DFT results

| crystal | symmetry | system | functional | remark | result | observed |
|---|---|---|---|---|---|---|
| rhombohedral antimony(11-20) slab | R-3m | 4.4 Å film | PET-MAD-S 1.6 (machine-learned potential) | - | surface formation energy 0.3 J/m2 | - |
| Ce2ZrO6 | P-3m1 | - | PBE | - | computed minimum direct band gap 1.743 eV | - |
| calcium aluminum lead silicide CaAl2PbSi | P3m1 | (11-20) facet, 8.7 Å film | LDA | doubtful: it includes the strain energy of another functional's geometry | surface formation energy 0.8 J/m2 | - |
| Al6As3SbP2(010) slab | Cm | 18.1 Å film | HSE06@PBE | - | EA 4.2 eV | - |
| magnesium mercury zinc telluride MgHg3ZnTe5 | Imm2 | (100) facet, 4.5 Å film | PBEsol | - | surface formation energy 0.2 J/m2 | - |
| GeSi7 | R3 | neutral Ge antisite on the Si site (site 1 of 3), 32-atom cell | PBE | - | mean outward displacement of first-shell atoms from the defect site 0.054 angstrom; maximum host-atom displacement 0.062 angstrom | - |
| O1-NiO2 | P-3m1 | - | r2SCAN | - | computed minimum direct band gap 1.376 eV | - |
| lithium tantalum niobium oxide Li2TaNbO6 | R3 | neutral vacancy on the Ta sublattice, 40-atom cell, from the pure elements | PBEsol | - | defect formation enthalpy ΔHf 18.0 eV | - |
| Al2TeSe | - | I on the Te site in a sheet, 1 in 9 | HSE06 | doubtful | EA 3.5 eV | - |
| titanium nickel silicide TiNiSi2 | Pmn21 | (100) facet, 7.6 Å film | PBEsol | doubtful: it includes the strain energy of another functional's geometry | surface formation energy 1.7 J/m2 | - |
| TaNbAsP | Pc | - | PBE | - | bulk modulus B 182 GPa | - |
| ZrTe2 (zirconium ditelluride) | P-3m1 | sheet, 1 layer | PBE | - | work function φ 4.8 eV | - |
| Mg4SnSi3N8 | P3m1 | - | PBEsol | - | computed band gap 0.9 eV | - |
| FeSb2 | Pnnm | (010) surface, 16.1 Å film | PBEsol | doubtful | electronic density of states near the Fermi level (within about 0.2 eV) 0.639 states/eV per atom | - |
| lead tin selenide Pb2SnSe3 | I4/mmm | (100) facet, 8.6 Å film | r2SCAN | - | computed band gap 1.1 eV | Pb2SnSe3 (alloy, Fm-3m): band gap = 0.1 eV (film, doped, 2 K, infrared Landau-level magneto-spectroscopy) |
| CdZnSSe(11-20) slab | P3m1 | 6.2 Å film | PBE | - | computed minimum direct band gap 2.030 eV | Cd0.5Zn0.5S0.5Se0.5 (wurtzite, P63mc): band gap = 2.45 eV (film, 300 K, optical transmission) |